Computed values

Calculations on Sc3Ir2Mg3 (space group P-62m) with GGA-PBEsol yield an average volume per atom of 19.3 Å3/atom.
Calculations on AgGaNiSc (space group F-43m) with GGA-PBEsol yield an average volume per atom of 15.2 Å3/atom.
With PET-OMat-S (machine-learned potential), we obtain for ZnAl2O4 spinel (space group Fd-3m) (-0.5% uniaxial strain along [110]) an average volume per atom of 9.7 Å3/atom. In experiments on unstrained ZnAl2O4 (Fd-3m), the volume is 9.44 Å³/atom (diffraction).
With GGA-PBEsol, we obtain for BiK2Mg2Sb (space group Pmma) an average volume per atom of 32.1 Å3/atom.